{"formula": "aragonite CaCO3", "sg": "Pnma", "lab value": "a = 4.95 Å (oP20, on the paper's own axes)", "xc": "RPBE", "cell length a [Å]": 5.985, "unit-cell parameter b [Å]": 5.076, "lattice parameter c [Å]": 8.136}
{"formula": "monoclinic zinc phosphorus trisulfide", "sg": "C2/m", "lab value": "a = 5.97 Å (on the paper's own axes)", "xc": "DFT-PBEsol", "cell length a [Å]": 5.911, "unit-cell parameter b [Å]": 10.241, "lattice parameter c [Å]": 6.907, "β [deg]": 106.39}
{"formula": "inverse spinel iron orthotitanate", "sg": "Imma", "xc": "optB86b-vdW", "polycrystalline shear modulus G [GPa]": 43.6, "Young's modulus (isotropic average) [GPa]": 121, "aggregate Poisson's ratio": 0.382}
{"formula": "cubic urania", "sg": "Fm-3m", "lab value": "C44 59.7 GPa (experiment of Fritz)", "xc": "r2SCAN+D4", "elastic tensor component C33 [GPa]": 375, "elastic tensor component C44 [GPa]": 68.2, "elastic tensor component C66 [GPa]": 68.2}